Computed values

DFT-r2SCAN predicts that SnF4 (No. 139) has a volume of 13.1 Å³ per atom. When it is measured, the volume is 13.01 Å³/atom (diffraction).

PBEsol+DMFT at 600 K with a fixed double counting, paramagnetic gives SrLa5Ni2N6 (No. 123) a paramagnet's gap by DMFT of 0.0 eV, a mass enhancement by DMFT of 1.70, an electronic heat capacity coefficient γ by DMFT, per formula unit of 43.7 mJ/(mol K²), a largest instantaneous local moment along one axis by DMFT of 1.08 μB and a paramagnet's largest lasting local moment along one axis by DMFT of 0.30 μB.

r2SCAN+rVV10 gives ordered Sn0.5Ge0.5O2 (No. 141) a formation energy of -1.77 eV per atom.

r2SCAN+U predicts that MnFe2IrO6 (No. 73) has a calculated band gap of 0.24 eV.

PBEsol+DMFT at 600 K, paramagnetic predicts that CaNiSi2O6 clinopyroxene (double counting: following, bands: pbesol, kelvin: 600) has a paramagnet's largest lasting local moment along one axis by DMFT of 1.89 μB and a largest instantaneous local moment along one axis by DMFT of 1.92 μB.

DFT-r2SCAN predicts that Cu11Zn13 (No. 25) (spin polarisation off) has a density of 8.54 g/cm³, a cohesive energy of 2.68 eV/atom and a states at Fermi level of 0.26 per eV per atom.

DFT-r2SCAN predicts that WMo2N3 (No. 12) has a formation energy of -0.52 eV per atom.

DFT-r2SCAN gives HfMo3O6 (No. 14) a calculated band gap of 0.00 eV.

DFT-HSE06 predicts that BaBe(CO3)2 (No. 122) has a formation energy of -2.16 eV per atom.

DFT-r2SCAN predicts that SrCoSb2S5 (No. 140) has a volume of 23.4 Å³ per atom.

r2SCAN+rVV10 predicts that Si2CO2 (No. 1) has a formation energy of -1.89 eV per atom.

DFT-r2SCAN gives Sm2SiO5 (C2/c) a formation energy of -3.59 eV per atom.